First-principles data

r2SCAN+SOC gives Ba2TlInBr5Cl (P1, triclinic) a formation energy of -1.93 eV/atom.
SOGGA gives LaTi2Ga4 (I4/mmm, tetragonal) a cell volume per atom of 17.9 Å3/atom.
HSE predicts that Cs3KRb2Au3Cl3 (Cm, monoclinic) has a calculated minimum direct energy gap of 3.352 eV.
HSE03 gives MoN (I4/mmm, tetragonal) (on the lattice of CrN) a calculated band gap of 0.00 eV. In the lab, unstrained MoN (P63mc) shows a band gap of 0 eV (a metal, no gap).
GGA-PBEsol gives Hg2Cd3S4Se (R3m, rhombohedral) (remark: without LO-TO splitting) a highest optical phonon frequency at Γ of 288 cm-1.
SCAN gives La2InCd (P4/mmm, tetragonal) a near-Fermi-level density of states (DOS, window half-width ≈ 0.2 eV) of 1.011 states/eV per atom and an avg. Fermi velocity v_F of 2.588 10⁵ m/s.
r2SCAN+SOC predicts that TiNb2MoN4 (Pmm2, orthorhombic) has a formation energy of -1.23 eV/atom.
vdW-DF3-opt2 gives RhNiHg2 (P4/mmm, tetragonal) (remark: without LO-TO splitting) a highest optical phonon frequency at Γ of 196 cm-1.